| Crystal | Symmetry | experiment | Theory | Volume per atom [A^3/atom] |
|---|---|---|---|---|
| Sn9CuIrK4 | I4mm | - | r²SCAN+rVV10 | 33.9 |
| Sc3IrV4O16 | P2 | - | r²SCAN+U | 10.3 |
| Ca3Sr2F10 | R-3m | - | r2SCAN | 15.0 |
| Bi2Ta4Hf2Na | Amm2 | - | r2SCAN | 22.5 |
| ScB2C | P42/mbc | - | r2SCAN | 9.3 |
| MnZnTeO6 | P312 | - | r²SCAN+U | 10.7 |
| CuPS | Pnma | - | r2SCAN | 17.3 |
| GaCu3Pt5Co15 | P-3m1 | - | r2SCAN | 12.0 |
| Rh7AsP3 | P4/nmm | - | r2SCAN | 15.1 |
| Cd2Nb2O7 | I-42d | Cd2Nb2O7 (Fd-3m): volume 12.67 Å³/atom (diffraction) | HSEsol | 12.4 |
| Si3Te4 | R-3m | - | r²SCAN+rVV10 | 25.4 |
| Li3TaO4 | P2/c | Li3TaO4 (C2/c): volume 9.43 Å³/atom (293 K, diffraction) | r2SCAN | 9.3 |
| Ni3Fe9Nb2P7 | P-6 | - | r2SCAN | 11.5 |
| ZnMgO2 | P4/nmm | - | r2SCAN | 9.5 |
| Ir2Si3S3 | R-3 | - | r²SCAN+rVV10 | 16.9 |
| Cs2SiF6 | Fm-3m | volume 19.52 Å³/atom (diffraction) | r2SCAN | 19.5 |